DFT results

According to PBEsol, TiVSi (space group P4/nmm) (+2% uniaxial strain along [100], other dimensions held) (remark: without LO-TO splitting) has an ω$_{max}$(Γ) of 406 1/cm.
At the PBEsol level, CuAuK$_2$S$_2$ (space group C2/m) (in the K$_2$AuCuSe$_2$ lattice) (remark: without LO-TO splitting) shows an ω$_{max}$(Γ) of 391 1/cm.
According to r2SCAN+D3(BJ), Ti$_3$HfS$_3$Se$_5$ (space group P3m1) (remark: without LO-TO splitting) has an ω$_{max}$(Γ) of 349 1/cm.
At the LDA level, MgCaSrAsSb (space group Cmc2$_1$) (remark: without LO-TO splitting) shows an ω$_{max}$(Γ) of 279 1/cm.
At the MACE-MPA-0 (machine-learned potential) level, SnSr$_2$Ba$_3$S$_6$ (space group C2) (remark: without LO-TO splitting) shows an ω$_{max}$(Γ) of 232 1/cm.
At the MACE-MPA-0 (machine-learned potential) level, Zr$_4$Sn$_3$HfO$_2$ (space group Fmmm) (remark: without LO-TO splitting) shows an ω$_{max}$(Γ) of 515 1/cm.
According to rVV10, AuGaTe2 (space group P1) (remark: without LO-TO splitting) has an ω$_{max}$(Γ) of 219 1/cm.
According to MACE-MPA-0+D3(BJ) (machine-learned potential), Bi$_2$BaO$_4$ (space group C2/m) (at a pressure of 1.5 GPa) (remark: without LO-TO splitting) has an ω$_{max}$(Γ) of 640 1/cm.
According to PBEsol, CuInSSe (space group I212121) (-1.5% uniaxial strain along [001]) (remark: without LO-TO splitting) has an ω$_{max}$(Γ) of 299 1/cm.
At the PET-OMat-S (machine-learned potential) level, AgZn$_2$B (space group R3m) (remark: without LO-TO splitting) shows an ω$_{max}$(Γ) of 468 1/cm.
According to r2SCAN, Ca2Au4ZnGaIn2 (space group C222) (remark: without LO-TO splitting) has an ω$_{max}$(Γ) of 183 1/cm.
At the HISS level, Zn$_2$AuAgZr$_2$ (space group P$\bar{6}$m2) (at a pressure of 2.5 GPa) (remark: without LO-TO splitting) shows an ω$_{max}$(Γ) of 249 1/cm.
According to rVV10, Bi$_3$AsSe$_6$ (space group R3m) (+2% (0001) biaxial strain, out-of-plane dimension fixed) (remark: without LO-TO splitting) has an ω$_{max}$(Γ) of 180 1/cm.
According to CHGNet 0.3.0 (machine-learned potential), Ca$_6$La$_3$SrBa$_2$ (space group I4mm) (+3% (110) biaxial strain, out-of-plane dimension fixed) (remark: without LO-TO splitting) has an ω$_{max}$(Γ) of 119 1/cm.
According to r2SCAN, WO$_2$ (space group Fm$\bar{3}$m) (ε$_{biax}$ = +1% in the (001) plane) (remark: without LO-TO splitting) has an ω$_{max}$(Γ) of 586 1/cm.
According to PET-OMat-S (machine-learned potential), L12 Rh$_3$Nb (remark: without LO-TO splitting) has an ω$_{max}$(Γ) of 206 1/cm.
At the HSE06 level, V$_2$GeN (space group P6$_3$/mmc) (in the Ti$_2$GeN lattice) (remark: without LO-TO splitting) shows an ω$_{max}$(Γ) of 572 1/cm.
At the PET-MAD-S 1.6 (machine-learned potential) level, Sr2SbSnBi (space group P21/m) (remark: without LO-TO splitting) shows an ω$_{max}$(Γ) of 153 1/cm.
At the PET-MAD-S 1.6+D3(BJ) (machine-learned potential) level, BiSeBr (space group P2$_1$/m) (remark: without LO-TO splitting) shows an ω$_{max}$(Γ) of 181 1/cm. In experiments on BiSeBr (Pnma), the highest zone-centre phonon is 180 cm⁻¹ (film, Raman).
At the PET-OMat-S (machine-learned potential) level, PbGeO4 (space group I-4m2) (remark: without LO-TO splitting) shows an ω$_{max}$(Γ) of 692 1/cm.
At the GFN1-xTB (tight binding) level, ordered CGe$_{3.5}$Si$_{1.5}$ (space group P3m1) (remark: without LO-TO splitting) shows an ω$_{max}$(Γ) of 499 1/cm.
At the r2SCAN level, CuScS$_2$ (space group R$\bar{3}$m) (remark: without LO-TO splitting) shows an ω$_{max}$(Γ) of 437 1/cm.
At the r2SCAN level, SnZnMgO$_4$ (space group Imma) (remark: without LO-TO splitting) shows an ω$_{max}$(Γ) of 654 1/cm.
According to CHGNet 0.3.0+D3(BJ) (machine-learned potential), VSc$_3$O$_4$Br$_4$ (space group Fmm2) (at a pressure of 6 GPa) (remark: without LO-TO splitting) has an ω$_{max}$(Γ) of 638 1/cm.